formula, symmetry, case, lab value, theory, remark, result
Mg2CdZn3S3Se3, P31m, -, -, PBE+D3(BJ)+U, -, mean electron mass 0.18 m_e
Mo6GaAl, Pm-3, "neutral antisite molybdenum on the aluminum sublattice, 32-atom cell, from the pure elements", -, SevenNet-l3i5 (machine-learned potential), -, defect formation energy 1.2 eV
Al8Te4Se3S, -, sheet, -, HSE06@PBE, doubtful, ionization energy 5.6 eV
MoSiC2, P-4m2, -, -, DFT-r2SCAN, -, density of states within about 0.4 eV of the Fermi level 0.640 states/eV per atom
Pt8Si3Ge, P4/mmm, -, -, DFT-PBE, -, density of states within about 0.4 eV of the Fermi level 0.277 states/eV per atom; highest zone-centre vibration of the computed cell 389.3 cm⁻¹; energy of mixing from Pt2Si and Pt2Ge in the I4/mmm structure 3.271 meV/atom
TaVO4, Cmmm, "(010) slab, 13.5 Å film", -, DFT-PBE, -, surface energy 0.5 J/m2
TiIrSi2, P21/m, "(001) slab, 6.0 Å film", -, WC, doubtful: it includes the strain energy of another functional's geometry, surface energy 2.1 J/m2
MoW2S3Te3, -, free-standing 2D crystal, -, r²SCAN+D3(BJ), doubtful: the cell and its end members may not have kept one structure, energy of mixing from WSTe and MoSTe as such sheets -2.935 meV/atom
TiSnS3Se, P3m1, "neutral sulfur vacancy defect (site 2 of 3), under +1.6% of biaxial strain in the (0001) plane, 24-atom cell", -, DFT-HSE06, doubtful, calculated widest gap near the Fermi level 0.746 eV
MoReS4, Cm, "free-standing 2D crystal, 1 layer", -, PBE+D3(BJ), -, work function 4.5 eV
SnS2 (tin(IV) sulfide), -, free-standing 2D crystal, -, DFT-HSE06, -, calculated widest gap near the Fermi level 2.474 eV; calculated gap between filled and empty levels 2.474 eV
MgGeO3 (magnesium metagermanate), C2/m, -, "MgGeO3 (C2/c): volume = 10.88 Å³/atom (293 K, diffraction)", rigid-ion Morse (force field), -, volume 11 Å³/atom